## LaHf₄Zn₈ (No. 191)
r2SCAN meta-GGA results
total magnetic moment per atom: 0.00 Bohr magnetons per atom

## KNaNi₂F₆ (No. 155)
HSE06 hybrid DFT results
computed bandgap energy: 6.28 eV

## epsilon-iron oxyhydroxide
r²SCAN+rVV10, Reuss's bound at 300 K results
B_R (300 K, r2SCAN): 137 GPa
measured: bulk modulus 135 GPa (synchrotron X-ray diffraction)

## MgZn2-type ZrRe₂
GGA-PBE results
modulus of rigidity: 65.6 GPa
elastic modulus: 181 GPa